First-principles data

Ni3Cs2S4 (No. 194) was studied in r2SCAN+rVV10, where its pressure coefficient of the band gap dE_g/dP equals -8.5 meV/GPa, its calculated V(dE_g/dV) equals 0.24 eV, its calculated direct-gap volume deformation potential a_V equals -0.02 eV and its bulk modulus under hydrostatic loading equals 28.4 GPa.

Within r2SCAN, Al2ScF9 (No. 164) is found to have a pressure coefficient of the band gap dE_g/dP of 56.8 meV/GPa, a calculated V(dE_g/dV) of -6.88 eV, a calculated direct-gap volume deformation potential a_V of -6.94 eV and a bulk modulus under hydrostatic loading of 121 GPa.

WCuBa2O6 (No. 139) was studied in r2SCAN, where its pressure coefficient of the band gap dE_g/dP equals -29.9 meV/GPa, its calculated V(dE_g/dV) equals 3.59 eV, its calculated direct-gap volume deformation potential a_V equals 3.00 eV, its log-log slope of magnetic moment versus volume equals 0.02 and its bulk modulus under hydrostatic loading equals 120 GPa.

Within r2SCAN, potassium cyanide (KCN) (No. 9) is found to have a pressure coefficient of the band gap dE_g/dP of -235 meV/GPa, a calculated V(dE_g/dV) of 3.70 eV, a calculated direct-gap volume deformation potential a_V of 3.66 eV and a bulk modulus under hydrostatic loading of 15.8 GPa. In the lab, KCN (cubic, Fm-3m) shows a bulk modulus of 14.3 GPa (single crystal, 298 K, derived from single-crystal elastic constants).

VZnO3 (No. 62) was studied in r2SCAN+U, where its pressure coefficient of the band gap dE_g/dP equals -15.7 meV/GPa, its calculated V(dE_g/dV) equals 3.30 eV, its calculated direct-gap volume deformation potential a_V equals 3.12 eV, its log-log slope of magnetic moment versus volume equals 0.68 and its bulk modulus under hydrostatic loading equals 210 GPa.

Within r2SCAN+rVV10, MnSrBaSe3 (No. 63) is found to have a pressure coefficient of the band gap dE_g/dP of -45.0 meV/GPa, a calculated V(dE_g/dV) of 1.44 eV, a calculated direct-gap volume deformation potential a_V of 1.31 eV, a log-log slope of magnetic moment versus volume of 0.05 and a bulk modulus under hydrostatic loading of 32.0 GPa.

PtSiS (No. 198) was studied in r2SCAN, where its pressure coefficient of the band gap dE_g/dP equals 14.5 meV/GPa, its calculated V(dE_g/dV) equals -2.31 eV, its calculated direct-gap volume deformation potential a_V equals -1.90 eV and its bulk modulus under hydrostatic loading equals 159 GPa.

stannous selenide (SnSe) (No. 11) was studied in r2SCAN+rVV10, where its pressure coefficient of the band gap dE_g/dP equals -132 meV/GPa, its calculated V(dE_g/dV) equals 3.85 eV, its calculated direct-gap volume deformation potential a_V equals 0.73 eV and its bulk modulus under hydrostatic loading equals 29.2 GPa. When SnSe (alpha-SnSe, GeS type, orthorhombic Pnma) is measured, the bulk modulus is 31.1 GPa (synchrotron powder XRD in DAC).

Within r2SCAN+rVV10, C12H12AlCl2N (No. 4) is found to have a pressure coefficient of the band gap dE_g/dP of -67.0 meV/GPa, a calculated V(dE_g/dV) of 0.71 eV, a calculated direct-gap volume deformation potential a_V of 0.62 eV and a bulk modulus under hydrostatic loading of 10.7 GPa.

Within r2SCAN, Co5Ta4Sb5 (No. 82) is found to have a pressure coefficient of the band gap dE_g/dP of 5.1 meV/GPa, a calculated V(dE_g/dV) of -0.81 eV, a calculated direct-gap volume deformation potential a_V of -1.04 eV and a bulk modulus under hydrostatic loading of 160 GPa.

ZnMgSrF6 (No. 163) was studied in r2SCAN, where its pressure coefficient of the band gap dE_g/dP equals 35.0 meV/GPa, its calculated V(dE_g/dV) equals -2.56 eV, its calculated direct-gap volume deformation potential a_V equals -2.56 eV and its bulk modulus under hydrostatic loading equals 73.1 GPa.

Within r2SCAN, CaAsP (No. 5) is found to have a pressure coefficient of the band gap dE_g/dP of -42.6 meV/GPa, a calculated V(dE_g/dV) of 1.77 eV, a calculated direct-gap volume deformation potential a_V of 0.89 eV and a bulk modulus under hydrostatic loading of 41.6 GPa.

Within r2SCAN, Nb2O2F3 (No. 15) is found to have a pressure coefficient of the band gap dE_g/dP of 1.0 meV/GPa, a calculated V(dE_g/dV) of -0.10 eV, a calculated direct-gap volume deformation potential a_V of -0.14 eV, a log-log slope of magnetic moment versus volume of 0.01 and a bulk modulus under hydrostatic loading of 103 GPa.

SnFr2I6 (No. 225) was studied in r2SCAN+rVV10, where its pressure coefficient of the band gap dE_g/dP equals -213 meV/GPa, its calculated V(dE_g/dV) equals 2.86 eV, its calculated direct-gap volume deformation potential a_V equals 2.86 eV and its bulk modulus under hydrostatic loading equals 13.4 GPa.

Within r2SCAN, T′-phase praseodymium cuprate (remark: 4f levels left out; 4f moments left out) is found to have a pressure coefficient of the band gap dE_g/dP of 3.6 meV/GPa, a calculated V(dE_g/dV) of -0.52 eV, a calculated direct-gap volume deformation potential a_V of -0.15 eV, a log-log slope of magnetic moment versus volume of 0.11 and a bulk modulus under hydrostatic loading of 144 GPa. When it is measured, the bulk modulus is 165 GPa (powder, 30 K, X-ray diffraction under pressure).

InMg2CuS4 (No. 121) was studied in r2SCAN, where its pressure coefficient of the band gap dE_g/dP equals 60.5 meV/GPa, its calculated V(dE_g/dV) equals -3.97 eV, its calculated direct-gap volume deformation potential a_V equals -3.97 eV and its bulk modulus under hydrostatic loading equals 65.6 GPa.

Within r2SCAN, Hf2Y2O5S2 (No. 139) is found to have a pressure coefficient of the band gap dE_g/dP of -15.9 meV/GPa, a calculated V(dE_g/dV) of 2.25 eV, a calculated direct-gap volume deformation potential a_V of 2.24 eV and a bulk modulus under hydrostatic loading of 142 GPa.

disilver hydrogen phosphate (Ag2HPO4) (No. 151) was studied in r2SCAN, where its pressure coefficient of the band gap dE_g/dP equals 19.9 meV/GPa, its calculated V(dE_g/dV) equals -1.52 eV, its calculated direct-gap volume deformation potential a_V equals -1.17 eV and its bulk modulus under hydrostatic loading equals 76.3 GPa.

TaLaSr2O6 (No. 14) was studied in r2SCAN, where its pressure coefficient of the band gap dE_g/dP equals 12.8 meV/GPa, its calculated V(dE_g/dV) equals -1.72 eV, its calculated direct-gap volume deformation potential a_V equals -2.39 eV and its bulk modulus under hydrostatic loading equals 134 GPa.

Within r2SCAN+rVV10, C32H30Cu2N6O6 (No. 2) is found to have a pressure coefficient of the band gap dE_g/dP of -7.7 meV/GPa, a calculated V(dE_g/dV) of 0.09 eV, a calculated direct-gap volume deformation potential a_V of 0.02 eV and a bulk modulus under hydrostatic loading of 12.2 GPa.

C5H7N3 (P212121) was studied in r2SCAN+rVV10, where its pressure coefficient of the band gap dE_g/dP equals -68.2 meV/GPa, its calculated V(dE_g/dV) equals 1.07 eV, its calculated direct-gap volume deformation potential a_V equals 2.04 eV and its bulk modulus under hydrostatic loading equals 15.7 GPa.

Within r2SCAN+U, NiCoSnF6 (P312) is found to have a pressure coefficient of the band gap dE_g/dP of -79.9 meV/GPa, a calculated V(dE_g/dV) of 6.11 eV, a calculated direct-gap volume deformation potential a_V of 6.12 eV, a log-log slope of magnetic moment versus volume of 0.00 and a bulk modulus under hydrostatic loading of 76.5 GPa.

potassium tetraoxoruthenate(VII) (KRuO4) (No. 88) was studied in r2SCAN, where its pressure coefficient of the band gap dE_g/dP equals -12.8 meV/GPa, its calculated V(dE_g/dV) equals 0.33 eV, its calculated direct-gap volume deformation potential a_V equals 0.13 eV, its log-log slope of magnetic moment versus volume equals 0.10 and its bulk modulus under hydrostatic loading equals 25.6 GPa.

Within r2SCAN, tetragonal double perovskite WCdSr2O6 is found to have a pressure coefficient of the band gap dE_g/dP of -1.9 meV/GPa, a calculated V(dE_g/dV) of 0.25 eV, a calculated direct-gap volume deformation potential a_V of 0.25 eV and a bulk modulus under hydrostatic loading of 135 GPa.